Computed values

r2SCAN meta-GGA run on CaMgZnN2 (P2/c) finished: calculated band gap = 1.64 eV [measured: CaMgZnN2 (alloy, P-3m1): band gap = 2.45 eV (300 K, band-to-band photoluminescence peak)]
r2SCAN meta-GGA run on BeCdSi2P4 (I-4), at 16 GPa finished: calculated band gap = 1.35 eV
HSEsol run on TiO2-II (Pbcn) finished: calculated band gap = 4.07 eV [measured: TiO2 (Pbcn): optical gap = 3.18 eV (nanostructure, roughly, taken as an indirect gap, at an unstated temperature, by EELS and diffuse reflectance, on a nanocrystalline powder)]
r2SCAN meta-GGA run on rock-salt indium mononitride finished: calculated band gap = 0.42 eV [measured: InN (wurtzite, P63mc): band gap = 0.7 eV (298 K, approximate)]